First-principles data

When Ni (Fm-3m) is measured, the ordered moment is 0.62 μB (for Ni, neutron scattering), the shear modulus is 76 GPa (typical value) and the Young's modulus is 200 GPa (fcc). LDA gives Ni (nickel) (Fm-3m, #225) an electronic DOS in a window of about ±0.2 eV centered on the Fermi energy of 1.733 states/eV per atom, a ⟨vF⟩ of 2.755 10⁵ m/s, a spin polarization ratio near the Fermi energy of -78.61 %, a largest atomic spin magnetic moment of 0.593 μ_B, an isotropic shear modulus μ (Hill approximation) of 118.8 GPa and a polycrystalline Young's modulus (Hill) of 310.1 GPa.

LDA gives V4P2O (P-6m2) (remark: doubtful: it includes the strain energy of another functional's geometry) a formation energy from the elements of -0.97 eV per atom.

PBE predicts that V2O5 (I4/mmm) has an electronic DOS in a window of about ±0.2 eV centered on the Fermi energy of 0.308 states/eV per atom.

PBEsol predicts that ordered Sc0.2Ga0.4Al0.4N (P-1, #2) (remark: doubtful: it includes the strain energy of another functional's geometry) has a formation energy from the elements of -0.98 eV per atom.

LDA+SOC gives a sheet of LiBiBr4 (remark: doubtful) a harmonic average of the effective mass of holes over crystal directions of 1.175 mₑ.

r²SCAN predicts that VWN (Cm, #8) has an average of the 3 shortest interatomic distances from the V site of 2.017 angstrom.

PET-MAD-S 1.6+D3(BJ) (machine-learned potential) gives CuBiAsCl (P3m1, #156) a volume per atom of 26.8 Å³ per atom.

PBE predicts that MgGeO2 (Cmc21) has a volume per atom of 12.4 Å³ per atom.

LDA predicts that SiC (silicon carbide) (P3m1, #156) has an electronic DOS in a window of about ±0.4 eV centered on the Fermi energy of 0.117 states/eV per atom.

In experiments on YAu (Pm-3m), the volume is 22.54 Å³/atom (diffraction). PBEsol predicts that CsCl-type YAu has a volume per atom of 22.4 Å³ per atom.

r²SCAN predicts that Mg2VAlO5 (Cc, #9) has a largest atomic spin magnetic moment of 1.850 μ_B.

PBE0 gives In2AlP3 (P3m1, #156) a theoretical Eg^dir of 2.507 eV.